First-principles data

formula; symmetry; system; observed; method; result
CoCuAl₂; No. 31; (1 0 0) facet, 8.3 Å thick; -; PBE; density of states within about 0.2 eV of the Fermi energy 0.381 states/eV per atom
PtSeTe; P3m1; (11-20) surface, 9.8 Å film; -; PBE; density of states within about 0.2 eV of the Fermi energy 0.381 states/eV per atom
costibite (cobalt antimony sulfide); -; (1 0 0) facet, 8.9 Å thick; -; r2SCAN; density of states within about 0.2 eV of the Fermi energy 0.545 states/eV per atom
HfRu; -; (110) surface slab, approx. thickness 11 Å, Be instead of the outermost Hf; -; PBEsol+SOC; density of states within about 0.2 eV of the Fermi energy 0.532 states/eV per atom
B31 nickel monosilicide; -; (1 0 0) facet, 10.2 Å thick; -; PBE; density of states within about 0.2 eV of the Fermi energy 0.417 states/eV per atom
O'3-sodium nickel oxide; No. 12; -; ordered moment = 1 μB (monoclinic Jahn-Teller distorted layered structure, powder, for Ni, neutron diffraction); LDA; "density of states within about 0.2 eV of the Fermi energy 0.248 states/eV per atom; Fermi velocity averaged over the Fermi surface 1.380 10⁵ m/s; spin polarization around the Fermi energy 86.14 %; maximum site-projected spin moment 0.687 Bohr magnetons"
Heusler VCo₂Sn; -; (1 1 0) facet, 6.4 Å thick; -; RPBE; "density of states within about 0.2 eV of the Fermi energy 1.147 states/eV per atom; spin polarization around the Fermi energy 35.56 %; maximum site-projected spin moment 0.931 Bohr magnetons"
FePt₂Ni; No. 47; -; -; PBE; "density of states within about 0.2 eV of the Fermi energy 1.048 states/eV per atom; Fermi velocity averaged over the Fermi surface 3.184 10⁵ m/s; spin polarization around the Fermi energy -30.95 %; maximum site-projected spin moment 2.985 Bohr magnetons"